{"compound": "La2YGe", "space_group": "No. 123", "method": "r2SCAN+SOC", "mean atomic volume [Å^3/atom]": 27.9}
{"compound": "K4Na2Li2Te3Se", "space_group": "No. 42", "method": "r²SCAN", "mean atomic volume [Å^3/atom]": 31.3}
{"compound": "WC-type NbN", "method": "LDA", "mean atomic volume [Å^3/atom]": 10.4, "lab value": "volume 10.44 Å³/atom (diffraction)"}
{"compound": "Rb2SCl6", "space_group": "No. 225", "method": "r2SCAN+D4", "mean atomic volume [Å^3/atom]": 26.7}
{"compound": "BaSrCa3Te5", "space_group": "No. 8", "method": "BEEF-vdW", "mean atomic volume [Å^3/atom]": 36.9}
{"compound": "Ta2Mn3Be", "space_group": "R-3m", "method": "r²SCAN", "mean atomic volume [Å^3/atom]": 12.5}
{"compound": "Pd2InHf", "space_group": "No. 123", "method": "LDA", "mean atomic volume [Å^3/atom]": 17.2}
{"compound": "Zr2Ta2CoIrSi4", "space_group": "C222", "method": "PBEsol", "mean atomic volume [Å^3/atom]": 15.9}